crystal; symmetry; system; method; remark; result; experimental value
cubic AuIn2; Fm-3m; -; HISS; doubtful: the k-mesh, or the interpolation on it, may be too coarse; "density of states N(E) averaged over approximately EF ± 0.2 eV 0.288 states/eV per atom; average band velocity magnitude at EF 14.29 10⁵ m/s"; -
tetragonal niobium(IV) oxide; I41/amd; -1.5% biaxial strain in the (001) plane; DFT (LDA); -; density of states N(E) averaged over approximately EF ± 0.2 eV 0.226 states/eV per atom; -
MoMnOsZn; F-43m; -; DFT-r2SCAN; -; "density of states N(E) averaged over approximately EF ± 0.2 eV 0.742 states/eV per atom; average band velocity magnitude at EF 3.525 10⁵ m/s; near-EF spin polarization 16.50 %; largest local magnetic moment (spin contribution) 3.818 μ_B"; -
tetragonal USbTe; P4/nmm; -; DFT-r2SCAN; -; "density of states N(E) averaged over approximately EF ± 0.2 eV 0.768 states/eV per atom; near-EF spin polarization 80.11 %; largest local magnetic moment (spin contribution) 2.664 μ_B"; ordered moment = 1.93 μB (tetragonal P4/nmm, single crystal, for U, magnetization)
cubic Hf4BC3; Pm-3m; -; DFT (LDA); -; density of states N(E) averaged over approximately EF ± 0.2 eV 0.259 states/eV per atom; -
HfCuIn; P-62m; -; v2-sregTM; -; density of states N(E) averaged over approximately EF ± 0.2 eV 0.332 states/eV per atom; -
monoclinic Sc2Au2In3; C2/m; -; DFT (LDA); -; density of states N(E) averaged over approximately EF ± 0.2 eV 0.415 states/eV per atom; -
rhombohedral Nb5C4N; R-3m; -; DFT-HSE06; -; density of states N(E) averaged over approximately EF ± 0.2 eV 0.351 states/eV per atom; -
rhombohedral HfAlS2; R-3m; on the lattice of HfInS2; DFT-PBEsol; -; "density of states N(E) averaged over approximately EF ± 0.2 eV 0.415 states/eV per atom; average band velocity magnitude at EF 5.896 10⁵ m/s; stiffness matrix element C11 89.35 GPa; stiffness matrix element C12 20.18 GPa; stiffness matrix element C13 -12.02 GPa; stiffness matrix element C33 26.24 GPa"; -
orthorhombic Nb4Pt3Rh; Pmmm; -; r2SCAN+rVV10; -; density of states N(E) averaged over approximately EF ± 0.2 eV 0.598 states/eV per atom; -
tetragonal Zr2MoAg; P4/mmm; -; DFT-PBEsol; -; "density of states N(E) averaged over approximately EF ± 0.2 eV 0.846 states/eV per atom; average band velocity magnitude at EF 3.791 10⁵ m/s"; -
orthorhombic FeGaSn; Pmmm; -; rMS-RPBEl; "not the ground state; doubtful"; "density of states N(E) averaged over approximately EF ± 0.2 eV 0.733 states/eV per atom; average band velocity magnitude at EF 4.185 10⁵ m/s"; -
Fe2Pd3Ni3; Pmmm; -3% biaxial strain in the (001) plane; DFT-PBEsol; -; "density of states N(E) averaged over approximately EF ± 0.2 eV 0.829 states/eV per atom; near-EF spin polarization -61.01 %; largest local magnetic moment (spin contribution) 3.035 μ_B; magnetocrystalline anisotropy energy (positive for an easy axis) 0.045 meV atom⁻¹; K_MCA (> 0 for an easy axis) 0.596 MJ/m³; orbital magnetic moment μL of the most magnetic species 0.064 μ_B"; -
TiNiCu4Al2; Pmmm; +2% biaxial strain in the (010) plane; v2-sregTM; -; density of states N(E) averaged over approximately EF ± 0.2 eV 0.584 states/eV per atom; -
tetragonal Cu8SnGe; P422; +1% uniaxial strain along [110], other dimensions held; DFT-PBEsol; -; "density of states N(E) averaged over approximately EF ± 0.2 eV 0.275 states/eV per atom; energy difference ΔE with respect to the unstrained lattice 0.668 meV atom⁻¹; uniaxial tensile stress (negative in compression) 1.748 GPa"; -
cubic MoPt3; Pm-3m; -; MN15-L; -; "density of states N(E) averaged over approximately EF ± 0.2 eV 0.712 states/eV per atom; average band velocity magnitude at EF 3.808 10⁵ m/s; near-EF spin polarization 70.42 %; largest local magnetic moment (spin contribution) 2.039 μ_B"; -
monoclinic PbHgSeTe; P2/m; -; vdW-DF2; -; density of states N(E) averaged over approximately EF ± 0.2 eV 0.247 states/eV per atom; -
cubic Mg2CdH6; Fm-3m; -; DFT (LDA); -; density of states N(E) averaged over approximately EF ± 0.2 eV 0.119 states/eV per atom; -
Mg5Zr3; I4/mmm; -; MS-PBEl; -; density of states N(E) averaged over approximately EF ± 0.2 eV 1.012 states/eV per atom; -
rhombohedral Nb2AgCo3; R-3m; -; mBEEF; doubtful: the average over energy may be far from the value at the Fermi level itself, and can even change the other way; density of states N(E) averaged over approximately EF ± 0.2 eV 1.298 states/eV per atom; -
hexagonal Pd5Pt; P-62m; -; rVV10; -; density of states N(E) averaged over approximately EF ± 0.2 eV 2.238 states/eV per atom; -
monoclinic Hg2Cu2S3Te; Cm; -; DFT-r2SCAN; -; density of states N(E) averaged over approximately EF ± 0.2 eV 0.527 states/eV per atom; -
tetragonal ScPd5Al4; P4/mmm; -; rev-vdW-DF2; -; density of states N(E) averaged over approximately EF ± 0.2 eV 0.430 states/eV per atom; -
trigonal Re2SSeTe2; P3m1; on the lattice of W2SSeTe2; r2SCAN+rVV10; -; density of states N(E) averaged over approximately EF ± 0.2 eV 0.827 states/eV per atom; -
TaNbPt; P4/nmm; -; WC; -; density of states N(E) averaged over approximately EF ± 0.2 eV 0.787 states/eV per atom; -
tetragonal Mn5Fe2Pt3; P4/mmm; -; optB88-vdW; -; "density of states N(E) averaged over approximately EF ± 0.2 eV 0.770 states/eV per atom; near-EF spin polarization 36.44 %; largest local magnetic moment (spin contribution) 3.608 μ_B"; -
hexagonal zirconium(II) oxide; -; at 15 GPa; TPSS; -; density of states N(E) averaged over approximately EF ± 0.2 eV 0.032 states/eV per atom; -
YCu2Al3; P6/mmm; -; r2SCAN+SOC; -; density of states N(E) averaged over approximately EF ± 0.2 eV 0.236 states/eV per atom; -
tetragonal U2Rh2Ga; P4/mbm; -; PBEsol+SOC; doubtful; "density of states N(E) averaged over approximately EF ± 0.2 eV 2.144 states/eV per atom; largest local magnetic moment (spin contribution) 0.824 μ_B; maximum on-site orbital magnetic moment (absolute value) 1.157 μ_B"; -
rhombohedral BeCu4S5; R3m; +0.5% biaxial strain in the (11-20) plane; DFT-PBEsol; -; "density of states N(E) averaged over approximately EF ± 0.2 eV 0.626 states/eV per atom; energy difference ΔE with respect to the unstrained lattice 0.281 meV atom⁻¹; ⟨σ∥⟩ (tension positive) 0.661 GPa"; -
Ca2Pt4AgSb3; P-4m2; -; DFT (LDA); doubtful; density of states N(E) averaged over approximately EF ± 0.2 eV 0.421 states/eV per atom; -
In2GaP2As; Immm; at 10 GPa; DFT-PBEsol; -; density of states N(E) averaged over approximately EF ± 0.2 eV 0.453 states/eV per atom; -